DFT-r2SCAN predicts that hafnium disilicide (No. 181) has a phonon-limited basal-plane resistivity at 300 K of 15.25 uOhm cm, a phonon-induced electrical resistivity in the c direction at 300 K of 20.64 uOhm cm, a λep of 0.437 and an electronic MFP λe (T = 300 K) of 8.328 nm. Measurements on HfSi2 (Cmcm) find a resistivity of 45 μΩ cm (single crystal, high-purity bulk) and a resistivity of 50 μΩ cm (295 K).
DFT-r2SCAN predicts that Ta2ZrWC2 (P3m1) (on the lattice of Ta2NbWC2) (remark: doubtful) has a phonon-limited basal-plane resistivity at 300 K of 30.22 uOhm cm, a phonon-induced electrical resistivity in the c direction at 300 K of 57.97 uOhm cm, a λep of 0.124 and an electronic MFP λe (T = 300 K) of 16.73 nm.
DFT-r2SCAN predicts that Au₂Pt (No. 139) has a phonon-limited basal-plane resistivity at 300 K of 3.506 uOhm cm, a phonon-induced electrical resistivity in the c direction at 300 K of 3.634 uOhm cm, a λep of 0.188 and an electronic MFP λe (T = 300 K) of 27.92 nm.
DFT-PBEsol gives YMgAl (P-62m) a phonon-limited basal-plane resistivity at 300 K of 78.00 uOhm cm, a phonon-induced electrical resistivity in the c direction at 300 K of 103.0 uOhm cm, a λep of 0.559 and an electronic MFP λe (T = 300 K) of 2.820 nm.
DFT-r2SCAN gives AgC₂SnTi₄ (No. 187) a phonon-limited basal-plane resistivity at 300 K of 29.49 uOhm cm, a phonon-induced electrical resistivity in the c direction at 300 K of 116.3 uOhm cm, a λep of 0.515 and an electronic MFP λe (T = 300 K) of 5.726 nm.
DFT-PBEsol predicts that LaLuH4 (P4/mmm) (1 + 1 superlattice) has a phonon-limited basal-plane resistivity at 300 K of 18.43 uOhm cm, a phonon-induced electrical resistivity in the c direction at 300 K of 18.85 uOhm cm, a λep of 0.261 and an electronic MFP λe (T = 300 K) of 10.36 nm.
DFT-r2SCAN predicts that Ge₂Ru₂ScSr (No. 99) has a phonon-limited basal-plane resistivity at 300 K of 79.47 uOhm cm, a phonon-induced electrical resistivity in the c direction at 300 K of 87.66 uOhm cm, a λep of 0.413 and an electronic MFP λe (T = 300 K) of 3.401 nm.
DFT-r2SCAN predicts that NTi₃ (No. 167) has a phonon-limited basal-plane resistivity at 300 K of 112.9 uOhm cm, a phonon-induced electrical resistivity in the c direction at 300 K of 56.77 uOhm cm, a λep of 0.586 and an electronic MFP λe (T = 300 K) of 1.895 nm.
DFT-PBEsol gives CoGe₂Si₂Zr (No. 160) (with the lattice vectors of TiCoGe₂Si₂) a phonon-limited basal-plane resistivity at 300 K of 21.19 uOhm cm, a phonon-induced electrical resistivity in the c direction at 300 K of 14.29 uOhm cm, a λep of 0.267 and an electronic MFP λe (T = 300 K) of 10.83 nm.
DFT-r2SCAN gives LaMgNi₂ (No. 166) a phonon-limited basal-plane resistivity at 300 K of 24.67 uOhm cm, a phonon-induced electrical resistivity in the c direction at 300 K of 61.32 uOhm cm, a λep of 0.379 and an electronic MFP λe (T = 300 K) of 5.102 nm.
DFT-PBEsol gives Ag2Pd3Sn2 (R3m) (on the lattice of Mg2Pd3Sn2) a phonon-limited basal-plane resistivity at 300 K of 9.019 uOhm cm, a phonon-induced electrical resistivity in the c direction at 300 K of 23.56 uOhm cm, a λep of 0.258 and an electronic MFP λe (T = 300 K) of 13.43 nm.
DFT-r2SCAN predicts that Cu₃Sc₄ (No. 166) has a phonon-limited basal-plane resistivity at 300 K of 53.14 uOhm cm, a phonon-induced electrical resistivity in the c direction at 300 K of 59.38 uOhm cm, a λep of 0.563 and an electronic MFP λe (T = 300 K) of 2.773 nm.
DFT-r2SCAN predicts that Al₄CaRhSi₂ (No. 123) has a phonon-limited basal-plane resistivity at 300 K of 21.85 uOhm cm, a phonon-induced electrical resistivity in the c direction at 300 K of 45.80 uOhm cm, a λep of 0.251 and an electronic MFP λe (T = 300 K) of 12.68 nm.
DFT-r2SCAN gives V2Cu3Ir3 (P-6m2) a phonon-limited basal-plane resistivity at 300 K of 46.42 uOhm cm, a phonon-induced electrical resistivity in the c direction at 300 K of 26.25 uOhm cm, a λep of 0.395 and an electronic MFP λe (T = 300 K) of 4.574 nm.
DFT-r2SCAN predicts that CuMo₃RhTi₃ (No. 146) has a phonon-limited basal-plane resistivity at 300 K of 117.9 uOhm cm, a phonon-induced electrical resistivity in the c direction at 300 K of 90.77 uOhm cm, a λep of 0.706 and an electronic MFP λe (T = 300 K) of 1.881 nm.
DFT-PBEsol gives Al₅Rh₄Ru (No. 123) (with the lattice vectors of RuCo₄Al₅) a phonon-limited basal-plane resistivity at 300 K of 3.946 uOhm cm, a phonon-induced electrical resistivity in the c direction at 300 K of 3.609 uOhm cm, a λep of 0.091 and an electronic MFP λe (T = 300 K) of 59.36 nm.
DFT-r2SCAN predicts that aluminum diboride (No. 191) has a phonon-limited basal-plane resistivity at 300 K of 4.195 uOhm cm, a phonon-induced electrical resistivity in the c direction at 300 K of 3.501 uOhm cm, a λep of 0.473 and an electronic MFP λe (T = 300 K) of 27.41 nm.
DFT-r2SCAN gives Hf2TaCN (R3m) a phonon-limited basal-plane resistivity at 300 K of 30.31 uOhm cm, a phonon-induced electrical resistivity in the c direction at 300 K of 19.11 uOhm cm, a λep of 0.274 and an electronic MFP λe (T = 300 K) of 10.02 nm.
DFT-r2SCAN predicts that Al₄Ir₂Rh (No. 166) (with the lattice vectors of RhCo₂Al₄) has a phonon-limited basal-plane resistivity at 300 K of 8.265 uOhm cm, a phonon-induced electrical resistivity in the c direction at 300 K of 19.58 uOhm cm, a λep of 0.393 and an electronic MFP λe (T = 300 K) of 12.42 nm.
DFT-PBEsol predicts that IrNiTaZn (No. 119) (remark: doubtful) has a phonon-limited basal-plane resistivity at 300 K of 38.61 uOhm cm, a phonon-induced electrical resistivity in the c direction at 300 K of 55.53 uOhm cm, a λep of 0.095 and an electronic MFP λe (T = 300 K) of 23.59 nm.
DFT-r2SCAN gives CaGa₃Mg (No. 119) a phonon-limited basal-plane resistivity at 300 K of 11.98 uOhm cm, a phonon-induced electrical resistivity in the c direction at 300 K of 23.37 uOhm cm, a λep of 0.286 and an electronic MFP λe (T = 300 K) of 15.29 nm.
DFT-r2SCAN predicts that C₄MoTi₆Zr (No. 160) has a phonon-limited basal-plane resistivity at 300 K of 117.8 uOhm cm, a phonon-induced electrical resistivity in the c direction at 300 K of 117.2 uOhm cm, a λep of 0.582 and an electronic MFP λe (T = 300 K) of 2.057 nm.
DFT-PBEsol gives CGeSi₂ (No. 186) (-2.25% biaxial strain parallel to (0001)) a phonon-limited basal-plane resistivity at 300 K of 34.63 uOhm cm, a phonon-induced electrical resistivity in the c direction at 300 K of 42.53 uOhm cm, a λep of 0.749 and an electronic MFP λe (T = 300 K) of 4.143 nm.
DFT-r2SCAN gives MoN₃Nb₂ (No. 194) a phonon-limited basal-plane resistivity at 300 K of 36.70 uOhm cm, a phonon-induced electrical resistivity in the c direction at 300 K of 195.3 uOhm cm, a λep of 0.716 and an electronic MFP λe (T = 300 K) of 4.603 nm.